Computed values

compound & space group & case & theory & remark & volume [Å³ per atom] & observed \\
\hline
wurtz-stannite Ag2CdS4Si & - & +0.8% isotropic strain within the (010) plane & DFT (PBEsol) & - & 21.6 & - \\
BeHg4S4Te & R3m & - & hybrid DFT (HSE06) & - & 25.3 & - \\
Ac2AlInTe4 & Pm & - & PET-OMat-S (machine-learned potential) & - & 33.1 & - \\
Mg2Cd4TeSSe4 & C2/m & - & DFT (PBEsol) & - & 22.1 & - \\
ZrSSe & P3m1 & at 3 GPa & GFN1-xTB (tight binding) & doubtful: it relaxed to a cell whose proportions differ from the given one's by over 8% & 21.7 & - \\
AsBeGeP & Cc & - & MS-PBEl & - & 18.8 & - \\
Al5C3N & P63mc & -1% biaxial strain in the (0001) plane & DFT (LDA) & - & 10.9 & unstrained Al5C3N (P63mc): volume 11.22 Å³/atom (diffraction) \\
AsAuSr & P-6m2 & - & DFT (r2SCAN) & - & 24.8 & - \\
NiTa3 & P4/mmm & - & DFT (LDA) & - & 15.5 & - \\
LaInCu2O4 & P-3m1 & - & hybrid DFT (HSE06) & - & 16.1 & - \\
CdLiPTe4 & I-4 & ε_[110] = -1.6%, uniaxial & hybrid DFT (HSE06) & - & 34.1 & - \\
HgTe & P63/mmc & - & MS0 & - & 27.5 & HgTe (F-43m): volume 33.85 Å³/atom (diffraction) \\